{"compound": "CuAgYTe3", "space_group": "P21/m, monoclinic", "method": "r2SCAN+rVV10", "electric field gradient (EFG) Vzz at silver nuclei [×10²¹ V/m²]": -0.87, "asymmetry parameter η of the Ag EFG tensor": 0.60, "electric field gradient (EFG) Vzz at yttrium nuclei [×10²¹ V/m²]": 2.86, "asymmetry parameter η of the Y EFG tensor": 0.80, "electric field gradient (EFG) Vzz at copper nuclei [×10²¹ V/m²]": 1.08, "asymmetry parameter η of the Cu EFG tensor": 0.50}
{"compound": "Y2SnP", "space_group": "R-3m", "system": "119Sn Mössbauer spectrum", "method": "r2SCAN+rVV10", "tin isomer shift referenced to SnO2 or CaSnO3 [mm/s]": 2.15, "Sn quadrupole splitting [mm/s]": 2.48, "electric field gradient (EFG) Vzz at tin nuclei [×10²¹ V/m²]": -29.9, "asymmetry parameter η of the Sn EFG tensor": 0.00}
{"compound": "GaCuPtNi", "space_group": "F-43m, cubic", "method": "r²SCAN", "volume-normalised absorption cross-section of a small spherical particle in water over 400–700 nm [μm²/μm³]": 21, "volume-normalised absorption cross-section of a small spherical particle in water over 700–1350 nm [μm²/μm³]": 6.4}
{"compound": "NbRbBr6", "space_group": "F-43m, cubic", "method": "r2SCAN+rVV10", "⟨V_Bader⟩(Rb) [Å^3]": 28.4, "⟨V_Bader⟩(Nb) [Å^3]": 12.0, "⟨V_Bader⟩(Br) [Å^3]": 37.2}
{"compound": "Cr2MoO8", "space_group": "Cm", "method": "r2SCAN+U+rVV10", "C11 [GPa]": 245, "C12 [GPa]": 99.3, "C13 [GPa]": 48.4, "C22 [GPa]": 219, "C23 [GPa]": 33.4, "C33 [GPa]": 40.3}
{"compound": "MnCaOSe", "space_group": "Pnma, orthorhombic", "method": "r²SCAN", "maximum integrated spin magnetization within an atomic sphere [μB]": 3.73, "energy by which the best altermagnetic configuration is favored over the best non-altermagnetic one [meV per magnetic atom]": -43}
{"compound": "Al3YLa2", "space_group": "Cmmm, orthorhombic", "method": "r²SCAN", "electronic DOS at the Fermi energy [per eV per atom]": 0.33}
{"compound": "SbCl3F2", "space_group": "I4, tetragonal", "method": "r2SCAN+rVV10", "cell volume per atom [A^3/atom]": 24.0, "experiment": "volume 24.89 Å³/atom (diffraction)"}
{"compound": "Fe2V3Sb(PO4)6", "space_group": "P1", "system": "121Sb Mössbauer spectrum", "method": "r²SCAN", "Sb Mössbauer isomer shift with respect to InSb [mm/s]": 9.40, "Sb Mössbauer quadrupole coupling constant e²qQ [mm/s]": -1.00, "electric field gradient (EFG) Vzz at antimony nuclei [×10²¹ V/m²]": 2.29, "asymmetry parameter η of the Sb EFG tensor": 0.66}
{"compound": "SnGa3Ni2La2", "space_group": "Cmmm, orthorhombic", "method": "r²SCAN", "5p-projected local density of states at the Fermi level per eV per tin atom": 0.31}
{"compound": "PbSr2Si3O9", "space_group": "P-1, triclinic", "method": "r²SCAN", "electric field gradient (EFG) Vzz at lead nuclei [×10²¹ V/m²]": 17.1, "asymmetry parameter η of the Pb EFG tensor": 0.85}
{"compound": "Fe6GaB2", "space_group": "Immm", "method": "r²SCAN", "NN B–B separation [Å]": 1.73, "nearest-neighbour bond length d(Fe–B) [Å]": 2.10, "nearest-neighbour bond length d(Fe–Ga) [Å]": 2.42}
{"compound": "W2CrCsO8", "space_group": "P-3m1, trigonal", "method": "r2SCAN+U", "average chromium spin moment with its induced spin polarisation included [μB]": 3}
{"compound": "NiFeHf2", "space_group": "P4/mmm, tetragonal", "method": "r²SCAN", "nearest-neighbour bond length d(Hf–Fe) [Å]": 2.72, "nearest-neighbour bond length d(Hf–Ni) [Å]": 2.75}
{"compound": "Co3TiSc2", "space_group": "Cmmm, orthorhombic", "method": "r²SCAN", "Drude plasma frequency [eV]": 4.62, "√⟨v_F²⟩ [×10⁵ m/s]": 5.91, "resistivity–mean free path product (ρλ) [×10⁻¹⁶ Ω m²]": 13.9, "smallest intraband plasma frequency [eV]": 4.13, "maximum Drude plasma frequency [eV]": 4.91, "resistivity–mean free path product along the best axis [×10⁻¹⁶ Ω m²]": 12.3}
{"compound": "ThBrF3", "space_group": "Pnma, orthorhombic", "method": "r²SCAN", "calculated direct band gap with SOC [eV]": 3.85}
{"compound": "Ba2RhO3F", "space_group": "P4/nmm", "method": "r²SCAN", "modulus of elasticity in shear [GPa]": 42.9, "Young's modulus (Y) [GPa]": 112, "Poisson's ratio σ": 0.31, "mass per unit volume [g/cm3]": 6.57, "bulk modulus (K) [GPa]": 94.2, "universal elastic anisotropy index": 0.97}
{"compound": "Pd3La4Sb8", "space_group": "P-4m2, tetragonal", "method": "r2SCAN+rVV10", "⟨V_Bader⟩(La) [Å^3]": 22.7, "⟨V_Bader⟩(Pd) [Å^3]": 20.0, "⟨V_Bader⟩(Sb) [Å^3]": 31.6}
{"compound": "ordered Cs0.6Rb0.4Br", "space_group": "C2/m, monoclinic", "method": "r2SCAN+rVV10", "energy above the convex hull [meV per atom]": 31, "E_coh [eV/atom]": 3.14, "mass per unit volume [g/cm3]": 3.64}
{"compound": "PaTeI2", "space_group": "Cm, monoclinic", "method": "r2SCAN+rVV10", "abs(m_spin) on Pa (SOC) [μB]": 0.84, "spin contribution to the total magnetic moment with SOC [μB per formula unit]": 0.96}
{"compound": "CrF5", "space_group": "P21, monoclinic", "method": "r2SCAN+U+rVV10", "magnetization M [Bohr magnetons per atom]": 0.00}
{"compound": "CaPd2Au", "space_group": "P4/mmm", "method": "r²SCAN", "intensity reflection coefficient at 450 nm [%]": 49, "intensity reflection coefficient at 550 nm [%]": 50, "intensity reflection coefficient at 633 nm [%]": 53, "intensity reflection coefficient at 650 nm [%]": 53}
{"compound": "Cu5Ni5La2", "space_group": "Pmmm, orthorhombic", "method": "r²SCAN", "bulk modulus K [GPa]": 130}
{"compound": "Er2CI2", "space_group": "P-3m1, trigonal", "method": "r2SCAN+rVV10", "energy offset between the first and second valence bands [eV]": 0.00}
{"compound": "BiSmO3", "space_group": "C2/m, monoclinic", "method": "HSE", "remark": "4f levels left out", "calculated min. direct gap [eV]": 3.60}
{"compound": "Ga4Cu2NiCa", "space_group": "R-3m, rhombohedral", "method": "r²SCAN", "imaginary part of the interband dielectric function at 0.5 eV": 35, "imaginary part of the interband dielectric function at 0.75 eV": 26, "imaginary part of the interband dielectric function at 1 eV": 31, "imaginary part of the interband dielectric function at 1.25 eV": 24, "imaginary part of the interband dielectric function at 1.5 eV": 15, "imaginary part of the interband dielectric function at 2 eV": 11}
{"compound": "Zn6AgMg2", "space_group": "C2/m, monoclinic", "method": "r²SCAN", "C11 [GPa]": 114, "C12 [GPa]": 42.3, "C13 [GPa]": 67.7, "C22 [GPa]": 158, "C23 [GPa]": 53.9, "C33 [GPa]": 97.2}
{"compound": "Zn2Pd8Si", "space_group": "Immm, orthorhombic", "method": "r²SCAN", "volume-normalised absorption cross-section of a small spherical particle in water over 400–700 nm [μm²/μm³]": 18, "volume-normalised absorption cross-section of a small spherical particle in water over 700–1350 nm [μm²/μm³]": 4.4}
{"compound": "Bi2Ca3LiH", "space_group": "Pnma, orthorhombic", "method": "r2SCAN+rVV10", "nearest-neighbour bond length d(Li–H) [Å]": 2.14, "nearest-neighbour bond length d(Ca–H) [Å]": 2.40, "nearest-neighbour bond length d(Li–Bi) [Å]": 2.75}
{"compound": "MnCrVNb", "space_group": "F-43m, cubic", "method": "r²SCAN", "μ0M [T]": 0.15, "spin polarization at the Fermi level [%]": -59}
{"compound": "InIrGe", "space_group": "P4/nmm, tetragonal", "method": "r²SCAN", "formation energy per atom [eV/atom]": -0.27}
{"compound": "TiLiO2", "space_group": "Fddd, orthorhombic", "method": "r2SCAN+U", "effective mass of electrons [m0]": 0.77}